Simulation summary

As measured, CrF3 (R-3c) has a formation enthalpy of -2.876 eV/atom (298 K). Calculations on chromium(III) fluoride (CrF3) (#62) with r²SCAN+U yield a formation enthalpy of -3.0 eV atom⁻¹.

Calculations on CoO6SrTe (#149) with r²SCAN yield a formation enthalpy of -1.7 eV atom⁻¹.

Measurements on HgIBr (alloy, Cmc21) find a band gap of 2.7 eV (approximate absorption edge from UV-vis diffuse reflectance). Calculations on mercury(II) bromide iodide (HgIBr) (#8) with r²SCAN+D4 yield a theoretical band gap of 2.4 eV.

Calculations on MnFeAs (Pnma) with r²SCAN yield a ρ of 6.86 g/cc, a crystal binding energy relative to isolated atoms of 3.78 eV atom⁻¹ and a density of states at the Fermi level of 0.282 per eV per atom.

Calculations on tricobalt phosphide (Co3P) (#63) with r²SCAN yield a net magnetization of 0.7 μ_B/atom.

With HSE06, we obtain for CsSrF3 (Pm-3m) a theoretical Eg^dir of 8.39 eV.

With r²SCAN, we obtain for Cs2F6Pu (#164) a ρ of 5.56 g/cc, an energy relative to competing phases of -23 meV per atom and a crystal binding energy relative to isolated atoms of 4.65 eV atom⁻¹.

With r²SCAN, we obtain for K2S3Ti (#15) an average volume per atom of 27 Å³ per atom.

Calculations on F14Tc2V3 (#2) with r²SCAN+U yield a ρ of 4.08 g/cc and an energy relative to competing phases of 93 meV per atom.

With PBE, we obtain for K2SO4 (C2/m) (no spin) a theoretical Eg^dir of 4.94 eV.

Calculations on (H3O)Cl3 (Cm) with rev-vdW-DF2 yield a net magnetization of 0.0 μ_B/atom.

With PBE, we obtain for KAu4In2 (I4/mcm) a ρ of 10.49 g/cc, an energy relative to competing phases of -29 meV per atom, a crystal binding energy relative to isolated atoms of 2.82 eV atom⁻¹ and a density of states at the Fermi level of 0.273 per eV per atom.